## (C8H14N2)Br2 (P-1)
r2SCAN + SOC results
r2SCAN gap with SOC: 3.81 eV

## Au2InAlSe4 (I-4)
r2SCAN+rVV10 results
wavelength of the reflectance dip: 480 nm
reflectivity at the dip: 22 %

## CsTl2UCl6 (R3)
hybrid DFT (HSE06) results
largest magnitude of the magnetisation integrated over one U-centred atomic sphere: 2.72 Bohr magnetons

## ZrMnC (P-62m)
DFT (r2SCAN) results
⟨μ_spin(Mn)⟩ including induced moments: 2.56 Bohr magnetons

## NdMo2SbO9 (C2/c)
DFT (r2SCAN) results
average volume per atom: 16.6 Å3/atom

## Ba2Rh2GeSi (P4mm)
r2SCAN+rVV10 results
logarithmic volume derivative of the magnetic moment: -2.05
bulk modulus under hydrostatic loading: 26.4 GPa

## FeGe (Pnma)
DFT (r2SCAN) results
logarithmic volume derivative of the magnetic moment: 1.19
bulk modulus under hydrostatic loading: 126 GPa
experiment: FeGe (cubic B20, P213): bulk modulus 135 GPa (230 K, high-pressure synchrotron powder diffraction)

## Zr4InAlN2 (P-6m2)
DFT (r2SCAN) results
occupation n_4d per Zr atom: 2.8
occupied Zr 4d band center relative to the Fermi level: -2.74 eV
occupation n_5s per In atom: 1.1
occupied In 5s band center relative to the Fermi level: -5.68 eV
occupation n_5p per In atom: 2.2
occupied In 5p band center relative to the Fermi level: -2.77 eV

## LuCr4Al8 (I4/mmm)
DFT (r2SCAN) results
incompressibility: 99 GPa

## Sn3Bi2Sb6 (R-3m), 119Sn Mössbauer spectrum
r2SCAN+rVV10 results
average isomer shift relative to CaSnO3 or SnO2: 2.84 mm/s

## TiV2C2 (R-3m)
DFT (r2SCAN) results
worst-axis ρ_0λ: 21.3 ×10⁻¹⁶ Ω m²

## MnCoB3 (Cmcm)
DFT (r2SCAN) results
occupation n_3d per Mn atom: 5.7
occupied Mn 3d band center relative to the Fermi level: -3.19 eV
occupation n_3d per Co atom: 7.8
occupied Co 3d band center relative to the Fermi level: -2.36 eV
occupation n_2p per B atom: 2.7
occupied B 2p band center relative to the Fermi level: -5.99 eV